First-principles data

In4B2P5Sb (P3m1, no. 156), same cell size and shape as Ga4B2P5Sb / rMS-RPBEl (remark: doubtful) / density of electronic states g(E) within roughly 0.4 eV on either side of the Fermi level: 0.134 states/eV per atom
Rb4Te3Se (Pm, no. 6) / HSE06 hybrid DFT / unit-cell parameter a: 5.963 Å / cell length b: 4.823 Å / c: 11.05 Å / ρ_calc: 4.198 g/cm3 / mean distance to the closest neighbouring atom: 3.163 Å / angle between the a and c axes of the conventional cell: 90.87 degrees
CuRuTi (Cmcm, no. 63) / DFT (PBEsol) / enthalpy of formation: -0.35 eV atom⁻¹
Sn2SSe, 2D sheet, +2.25% in-plane biaxial strain / WC / electron affinity (EA): 3.52 eV
Fe3As (P63/mmc), spins parallel / SOGGA / density of electronic states g(E) within roughly 0.2 eV on either side of the Fermi level: 0.948 states/eV per atom / near-E_F spin polarization: -21.45 % / highest spin magnetic moment among all atomic sites: 1.990 μ_B
ZnNi4Sc (F-43m, no. 216) / SevenNet-l3i5 (machine-learned potential) / enthalpy of formation: -0.44 eV atom⁻¹
HgZr4 (C2/m, no. 12) / DFT (PBEsol) / density of electronic states g(E) within roughly 0.2 eV on either side of the Fermi level: 1.050 states/eV per atom
W5Ta4 (C2/m, no. 12) / r2SCAN meta-GGA / volume: 16.8 Å^3/atom
Co2Mo (I4_1/amd, no. 141) / DFT (PBEsol) / enthalpy of formation: 0.02 eV atom⁻¹
CoRh3Bi4P4 (P1), -3% biaxial strain in the (100) plane, other dimensions held / r2SCAN meta-GGA / average in-plane stress (tensile positive): -10.22 GPa
RuCaO4 (I4_1/amd, no. 141), under biaxial strain of -1% in the (001) plane / PBEsol+DMFT / calculated bandgap energy: 0.25 eV
MgCd2Zn3S6 (P3m1) / GLLB-SC / calculated smallest direct gap: 2.792 eV
CaSr2NAs (P4/mmm, no. 123) / MS2 / volume: 24.7 Å^3/atom
PbAg2S3 (Cmc2_1, no. 36) / DFT (PBEsol) / enthalpy of formation: -0.09 eV atom⁻¹
bcc V, under biaxial strain of -1% in the (111) plane / r2SCAN meta-GGA / calculated bandgap energy: 0.00 eV [experiment: unstrained V (Im-3m): band gap 0 eV (a metal, no gap)]
hexagonal FeGe (P6/mmm), +1.6% uniaxial strain along [11-20] / DFT (PBEsol) / unit-cell parameter a: 4.907 Å / c: 3.978 Å / ρ_calc: 7.628 g/cm3 / mean distance to the closest neighbouring atom: 2.447 Å / shortest Ge–neighbor distance in the first coordination shell: 2.444 Å / longest Ge–neighbour distance in the first coordination sphere: 2.496 Å [experiment: FeGe (B35 (CoSn-type) kagome, P6/mmm): a = 4.993, c = 4.053 Å (single crystal, 270 K, synchrotron single-crystal XRD)]
Hg4Pb3STe6 (R3m, no. 160) / PET-OMAD-S (machine-learned potential) (remark: without LO-TO splitting) / maximum zone-center phonon frequency (no LO-TO splitting): 215 cm-1
MoPbF6 (R-3, no. 148) / GAM / enthalpy of formation: -2.49 eV atom⁻¹
ZrHf3O8 (R-3m, no. 166) / MACE-MPA-0+D3(BJ) (machine-learned potential) / enthalpy of formation: -3.69 eV atom⁻¹
TiNaS2 (P-3m1, no. 164), P = 10 GPa / r2SCAN meta-GGA / unit-cell parameter a: 3.379 Å / c: 6.523 Å / ρ_calc: 3.474 g/cm3 / mean distance to the closest neighbouring atom: 2.485 Å / shortest Ti–neighbor distance in the first coordination shell: 2.423 Å / longest Ti–neighbour distance in the first coordination sphere: 2.423 Å
Ga3Co4Cr (P4/mmm, no. 123), P = 8 GPa / HISS / calculated bandgap energy: 0.00 eV
ZrOTe (P6_3mc, no. 186) / rev-vdW-DF2 / density of electronic states g(E) within roughly 0.2 eV on either side of the Fermi level: 0.299 states/eV per atom
ZnCu2GeTe4 (Ama2, no. 40) / r2SCAN meta-GGA / ρ_calc: 5.860 g/cm3 / mean distance to the closest neighbouring atom: 2.569 Å / unit-cell parameter a: 8.513 Å / cell length b: 8.562 Å / c: 12.06 Å [experiment: ZnCu2GeTe4 (stannite, I-42m): density 6.067 g/cm³ (300 K, X-ray)]
PtP2O2 (R-3m, no. 166) / DFT-LDA / density of electronic states g(E) within roughly 0.2 eV on either side of the Fermi level: 0.244 states/eV per atom
C6HI2N3O6 (C2), at 1.5 GPa / HSE06+D3 / calculated bandgap energy: 2.78 eV
Cd3Mg2Se4Te (Imm2, no. 44) / HSE06 hybrid DFT / calculated smallest direct gap: 1.794 eV
Zr2V2C3N (R-3m) / SevenNet-l3i5 (machine-learned potential) / Hill shear modulus: 137.6 GPa / isotropic Young's modulus in the Voigt–Reuss–Hill (VRH) scheme: 348.5 GPa / elastic stiffness coefficient c11: 482.0 GPa / elastic stiffness coefficient c12: 171.6 GPa / elastic stiffness coefficient c13: 171.7 GPa / elastic stiffness coefficient c33: 301.8 GPa
Cu2GeS3 (Imm2, no. 44), under biaxial strain of +0.5% in the (001) plane / HSE06 hybrid DFT (remark: doubtful) / calculated smallest direct gap: 0.673 eV [experiment: unstrained Cu2GeS3 (Cc): band gap 1.59 eV (exciton photoluminescence)]
Sn6CoLa (P4/mmm, no. 123) / BEEF-vdW / density of electronic states g(E) within roughly 0.2 eV on either side of the Fermi level: 0.872 states/eV per atom
Pd5Ag2S (I4mm) / HSE03+SOC / density of electronic states g(E) within roughly 0.2 eV on either side of the Fermi level: 0.256 states/eV per atom
MgSc2HfO6 (R-3) / DFT-LDA / calculated smallest direct gap: 4.634 eV
cubic SnK2Cl6 (Fm-3m, no. 225), -2.25% [110] uniaxial strain / PBEsol+D3(BJ) / calculated bandgap energy: 2.27 eV